When Si2GeO6 in No. 5 is calculated with rigid-ion Morse (force field), the cell volume per atom is 13.7 Å³/atom.
We ran PBEsol on BaSr2O3 in P-3m1 (-3% uniaxial strain along [0001]) and found that its cell parameter a is 3.740 Å, its unit-cell edge length c is 8.857 Å, its density ρ is 5.582 g/cm3, its mean nearest-neighbour (NN) spacing is 2.599 Å, its shortest Ba nearest-neighbour distance is 2.686 Å and its longest Ba–neighbour distance in the first coordination sphere is 2.686 Å.
We ran GFN1-xTB (tight binding) on B2NP in R3m (+1.5% biaxial strain in the (0001) plane) (remark: without LO-TO splitting) and found that its ω_max(Γ) is 944 cm^-1.
When WMoS2Se2 in No. 187 (external pressure of 4 GPa) is calculated with PBE0, the computed energy band gap is 1.66 eV. As measured, WMoS2Se2 (alloy, P63/mmc) has an optical gap of 1.74 eV (nanostructure, UV-Vis absorbance).
We ran SevenNet-0+D3(BJ) (machine-learned potential) on CaCO3 in No. 62 (+2.4% isotropic strain within the (001) plane) and found that its ΔE vs. the undeformed cell is 3.318 meV atom⁻¹ and its mean biaxial stress (tension positive) is 1.778 GPa.
When Nb4C3Hf in No. 194 (-3% isotropic strain within the (0001) plane) is calculated with PBEsol, the cell volume per atom is 12.8 Å³/atom.
We ran r2SCAN on HfMo3N4 in Cmmm and found that its DOS near EF (about ±0.2 eV) is 0.669 states/eV per atom.
When Li2TaNbO6 in R-3 is calculated with PBE, the reciprocal of the direction-averaged inverse hole effective mass is 1.725 m_e.
We ran MACE-MPA-0 (machine-learned potential) on InGa3O6 in No. 146 and found that its cell volume per atom is 10.7 Å³/atom.
When InAlNBr in No. 160 is calculated with r²SCAN+rVV10, the DOS near EF (about ±0.2 eV) is 0.178 states/eV per atom and the average vF is 5.962 10⁵ m/s.
We ran PBEsol on Li5SbO5 in No. 12 ([001] axis strained uniaxially by +1.5%) and found that its cell volume per atom is 9.8 Å³/atom. In the lab, unstrained Li5SbO5 (C2/m) shows a volume of 9.64 Å³/atom (diffraction).
We ran PBEsol+SOC on a nanosheet of YCl and found that its E_vac − EF is 4.74 eV.
We ran LDA on SrLaFe2O6 in P4/mmm (no spin) and found that its DOS near EF (about ±0.2 eV) is 1.407 states/eV per atom.
We ran revPBE on PdFe5 in No. 187 (remark: doubtful: it includes the strain energy of another functional's geometry) and found that its E_f is 0.28 eV/atom.
We ran PBE0@PBE on GaN in No. 194 and found that its computed energy band gap is 3.22 eV. In the lab, GaN (hexagonal, P63mc) shows a band gap of 3.44 eV (298 K).
We ran LDA on RhSn in No. 198 ([110] axis strained uniaxially by -0.5%) (remark: doubtful) and found that its DOS near EF (about ±0.2 eV) is 0.232 states/eV per atom.
We ran PBE on YGaAlN3 in P21 (+0.8% uniaxial strain along [010]) and found that its reciprocal of the direction-averaged inverse hole effective mass is 1.332 m_e, its ΔE vs. the undeformed cell is 0.444 meV atom⁻¹ and its uniaxial stress (tension positive) is 1.425 GPa.
We ran PBEsol on Rb4CuPBr3 in No. 187 (external pressure of 2 GPa) and found that its total magnetic moment per atom is 0.02 μ_B/atom.
We ran PBE on cubic BaTiO3 in No. 221 (-1.5% isotropic strain within the (001) plane) and found that its effective mass of electrons is 0.59 m_e. In experiments on unstrained BaTiO3 (P4mm), the electron mass is 6.5 m_e.
We ran r²SCAN+rVV10 on La2YTi3O9 in No. 123 and found that its DOS near EF (about ±0.4 eV) is 0.395 states/eV per atom.
When Zn2SSe in No. 156 is calculated with PBE, the cell volume per atom is 21.9 Å³/atom.
We ran PBE on Fe4O3S3 in R32 (at 5 GPa) (remark: not the ground state) and found that its total magnetic moment per atom is 0.40 μ_B/atom.
We ran PBE on ilmenite CdSnO3 and found that its E_f is -1.32 eV/atom.
When Ba2AsNbO6 in No. 123 is calculated with BLYP, the DOS near EF (about ±0.2 eV) is 0.061 states/eV per atom.